{"formula": "Rb2AgTaS4(010) slab", "sg": "Fddd, orthorhombic", "case": "film thickness 16.9 Å", "xc": "DFT-HSE06", "calculated VBM–CBM gap [eV]": 2.81}
{"formula": "In2MnZr2S6", "sg": "C2/m", "xc": "DFT-HSE06", "remark": "not the ground state", "calculated VBM–CBM gap [eV]": 1.11}
{"formula": "La2Zn2SiGe", "sg": "C2221", "xc": "DFT-HSE06", "calculated VBM–CBM gap [eV]": 0.00}
{"formula": "TiCl2", "sg": "Fmm2, orthorhombic", "xc": "DFT-r2SCAN", "calculated VBM–CBM gap [eV]": 0.91}
{"formula": "CdGe2O5(100) slab", "sg": "P-1, triclinic", "case": "film thickness 9.7 Å", "xc": "DFT-HSE06", "calculated VBM–CBM gap [eV]": 3.42}
{"formula": "Ti2Rh(110) slab", "sg": "I4/mmm, tetragonal", "case": "film thickness 10.7 Å", "xc": "DFT-PBEsol", "calculated VBM–CBM gap [eV]": 0.00, "expt.": "bulk Ti2Rh (phase not stated): band gap = 0 eV (a metal, no gap)"}
{"formula": "EuIrPt", "sg": "Imma, orthorhombic", "xc": "vdW-DF-cx+U+SOC", "calculated VBM–CBM gap [eV]": 0.00}
{"formula": "Y4HfN5(110) slab", "sg": "I4/m, tetragonal", "case": "film thickness 10.7 Å", "xc": "HSE12s", "calculated VBM–CBM gap [eV]": 0.00}
{"formula": "BaGaTaO5", "sg": "C2/c, monoclinic", "xc": "HSE12", "calculated VBM–CBM gap [eV]": 5.55}
{"formula": "PtCo3Rh2Al6", "sg": "Amm2, orthorhombic", "xc": "HISS", "calculated VBM–CBM gap [eV]": 0.00}
{"formula": "SrRu2SiP(100) slab", "sg": "I4mm, tetragonal", "case": "film thickness 6.2 Å", "xc": "optB86b-vdW", "calculated VBM–CBM gap [eV]": 0.00}
{"formula": "InGa4P5(11-20) slab", "sg": "R3m, rhombohedral", "case": "film thickness 5.9 Å", "xc": "DFT-HSE06", "calculated VBM–CBM gap [eV]": 1.13}
{"formula": "C54 RuAl2(100) slab", "case": "film thickness 10.6 Å", "xc": "DFT-HSE06", "calculated VBM–CBM gap [eV]": 0.00, "expt.": "bulk RuAl2 (Fddd): band gap = 0.3 eV (polycrystal, 95% dense, Arrhenius fit of resistivity above 500 K)"}
{"formula": "Au2GeBi2(001) slab", "sg": "P-1, triclinic", "case": "film thickness 9.0 Å", "xc": "DFT-HSE06", "calculated VBM–CBM gap [eV]": 0.00}
{"formula": "Co5Al(10-10) slab", "sg": "P-62m, hexagonal", "case": "film thickness 7.4 Å", "xc": "DFT-HSE06", "calculated VBM–CBM gap [eV]": 0.00}
{"formula": "YFePdSi2(100) slab", "sg": "I-4m2, tetragonal", "case": "film thickness 7.9 Å", "xc": "HISS", "calculated VBM–CBM gap [eV]": 0.00}
{"formula": "SrSiVBiO8", "sg": "P3, trigonal", "xc": "DFT-r2SCAN", "calculated VBM–CBM gap [eV]": 1.81}
{"formula": "NbMo", "sg": "P4/nmm, tetragonal", "xc": "HSEsol", "calculated VBM–CBM gap [eV]": 0.00}
{"formula": "Pb5STe4(010) slab", "sg": "C2/m, monoclinic", "case": "film thickness 6.7 Å", "xc": "HSEsol+SOC", "calculated VBM–CBM gap [eV]": 0.18}
{"formula": "Mg3CdTe4", "sg": "Pm-3m, cubic", "xc": "DFT-HSE06", "calculated VBM–CBM gap [eV]": 0.00, "expt.": "Mg3CdTe4 (alloy, F-43m): band gap = 2.8 eV (film)"}
{"formula": "CsRbTe", "sg": "P4/nmm, tetragonal", "xc": "DFT-HSE06", "calculated VBM–CBM gap [eV]": 2.60}
{"formula": "Fe5NiAl6(010) slab", "sg": "Cmmm, orthorhombic", "case": "film thickness 6.0 Å", "xc": "DFT-r2SCAN", "calculated VBM–CBM gap [eV]": 0.00}
{"formula": "KNa2CrO4(100) slab", "sg": "I-42m, tetragonal", "case": "film thickness 8.6 Å", "xc": "HISS", "calculated VBM–CBM gap [eV]": 3.06}
{"formula": "Cu2C2N2SeS", "sg": "Pm, monoclinic", "xc": "DFT-HSE06", "calculated VBM–CBM gap [eV]": 3.27}